crystal & symmetry & case & method & remark & result & experiment \\
\hline
Cs₂BiSb & #19 & - & r²SCAN+rVV10 & - & bulk modulus B0 13 GPa & - \\
dolomite-type barium titanium borate & - & - & an optimally tuned hybrid (PBE-based) & - & tuned fraction of short-range exact exchange 29.7 %; spread of the WF selected for tuning 1.04 Å² & - \\
FeAlF₅ & #63 & temperature: 300 & r²SCAN+U & without scattering by spins & largest eigenvalue of κ_lat (r2SCAN+U, phonon BTE, T = 300 K) 4.70 W/(m K); average lattice thermal conductivity of the isotopically pure crystal at 300 K (BTE, r2SCAN+U) 3.33 W/(m K); r2SCAN+U phonon thermal conductivity in the a direction at 300 K from Boltzmann transport theory 4.70 W/(m K); κ_lat,b (300 K, BTE, r²SCAN+U) 2.92 W/(m K); c-axis lattice thermal conductivity at 300 K from the Boltzmann transport equation with r2SCAN+U 2.36 W/(m K) & - \\
Gd8Sc8W7TeO48 & P1 & - & HSE06 & - & calculated Eg 4.8 eV & - \\
magnesium selenate & #63 & - & HSEsol & - & ΔHf -1.5 eV atom⁻¹ & MgSeO4 (phase not stated): formation enthalpy -968.51 kJ/mol (298 K) \\
NdCoC2 & Amm2 & - & phonons alone in r²SCAN, at 300 K & - & r2SCAN electron mean free path at 300 K 5.3 nm & - \\
silver gallium ditelluride & #122 & temperature: 300 & PBEsol & - & κ_lat,c (300 K, BTE, PBEsol) 2.48 W/(m K) & thermal conductivity 1.7 W/(m K) (polycrystal, 300 K) \\
Sb2Te3 & P-3m1 & - & HSE06 & - & calculated minimum direct band gap 0.56 eV & - \\